DFT results

Crystal & Symmetry & Case & Functional & Remark & Result & experiment \\
\hline
β-Al2TiO5 & Cmcm & -1% uniaxial strain along [001] & GGA-PBEsol & without LO-TO splitting & top optical phonon 876 cm-1 & - \\
AuMg4 & I4/mmm, tetragonal & - & r²SCAN & - & density 4.835 g/cm³; mean distance to the nearest neighbour 2.923 Å; lattice constant a 3.429 Å; lattice constant c 17.18 Å; mean distance from the Mg site to its 12 nearest neighbours 3.128 Å & - \\
Rb2HfCl6 (rubidium hafnium chloride) & R-3, rhombohedral & - & MACE-MPA-0 (machine-learned potential) & - & energy of formation -2.13 eV/atom & - \\
PtPdNi2Si2 & P4mm, tetragonal & +1.6% [001] uniaxial strain & HSE & - & volume 12.5 Å³/atom & - \\
TaWSe2Te2 & P3m1 & -0.5% biaxial strain in the (0001) plane & rVV10 & - & lowest optical phonon at the zone centre (negative if imaginary) 18.28 cm⁻¹ & - \\
AgHg2GaTe4 & I-42m, tetragonal & (001) in-plane biaxial strain of -1.2% & HSEsol & - & volume 31.5 Å³/atom & - \\
Be2SnGeP2As2 & C2, monoclinic & - & HSE03 & - & computed band gap 1.17 eV & - \\
AcHgO6I & P312, trigonal & - & GGA-PBEsol & - & energy of formation -1.32 eV/atom & - \\
InGa5NPSb4 & Pmm2, orthorhombic & - & optB88-vdW & doubtful: it includes the strain energy of another functional's geometry & energy of formation -0.12 eV/atom & - \\
HgMoO4 (mercury(II) molybdate) & C2/c, monoclinic & - & optB86b-vdW+U & - & computed band gap 2.34 eV & - \\
TeO3 (tellurium trioxide) & R-3c, rhombohedral & +3% [0001] uniaxial strain & PET-OMAD-S (machine-learned potential) & - & volume 12.3 Å³/atom & unstrained TeO3 (R-3c): volume = 11.35 Å³/atom (diffraction) \\
FePtCoNi5 & P4/mmm, tetragonal & - & r²SCAN & - & volume 11.4 Å³/atom & - \\
BaPdZnIn & R3m & - & r²SCAN+SOC & - & computed band gap 0.00 eV & - \\
RbCa2TaO5 & Immm, orthorhombic & - & r²SCAN & - & static permittivity 21.5 & - \\
Cs2SiH6 & Fm-3m, cubic & - & r²SCAN & - & static permittivity 5.9 & - \\
Fr4ClBr3 & Pm-3m, cubic & - & DD-r²SCANH & - & computed band gap 6.95 eV & - \\